{"compound": "VAlB", "space_group": "Cmcm", "method": "rev-vdW-DF2", "volume [Å³/atom]": 10.9}
{"compound": "Al2AsSb", "space_group": "P-4m2", "system": "uniaxial strain ∥ [001]: -2.4%", "method": "DFT (PBEsol)", "volume [Å³/atom]": 25.8}
{"compound": "Zn2STe", "space_group": "P3m1", "system": "+1% biaxial strain in the (0001) plane", "method": "DFT (PBE)", "volume [Å³/atom]": 24.9}
{"compound": "ZrSiC2", "space_group": "P3m1", "system": "-1.2% uniaxial strain along [11-20]", "method": "DFT (r2SCAN)", "volume [Å³/atom]": 13.3}
{"compound": "Ru2RhNi", "space_group": "P3m1", "method": "MACE-MPA-0 (machine-learned potential)", "volume [Å³/atom]": 13.3}
{"compound": "wurtzite zinc telluride", "space_group": "P63mc", "method": "Stillinger-Weber (force field)", "volume [Å³/atom]": 28.4, "experiment": "volume 27.59 Å³/atom (diffraction)"}
{"compound": "orthorhombic iron(II) disulfide", "method": "DFT (PBEsol)", "volume [Å³/atom]": 13.0, "experiment": "volume 13.61 Å³/atom (diffraction)"}
{"compound": "cubic Laves phase NaPt2", "method": "DFT (LDA)", "volume [Å³/atom]": 16.9, "experiment": "volume 17.45 Å³/atom (diffraction)"}
{"compound": "NiAs-type nickel(II) telluride", "space_group": "P63/mmc", "method": "vdW-DF-cx", "volume [Å³/atom]": 18.5, "experiment": "volume 18.15 Å³/atom (diffraction)"}
{"compound": "wurtzite boron phosphide", "method": "PBE+D3(BJ)", "volume [Å³/atom]": 11.4, "experiment": "BP (F-43m): volume 11.68 Å³/atom (diffraction)"}
{"compound": "Ruddlesden-Popper barium orthostannate", "space_group": "I4/mmm", "method": "DFT (PBEsol)", "volume [Å³/atom]": 16.2, "experiment": "volume 16.17 Å³/atom (diffraction)"}
{"compound": "osmium dioxide", "space_group": "P42/mnm", "system": "under 15 GPa pressure", "method": "DFT (LDA)", "volume [Å³/atom]": 9.7, "experiment": "OsO2 (P42/mnm) at ambient pressure: volume 10.75 Å³/atom (diffraction)"}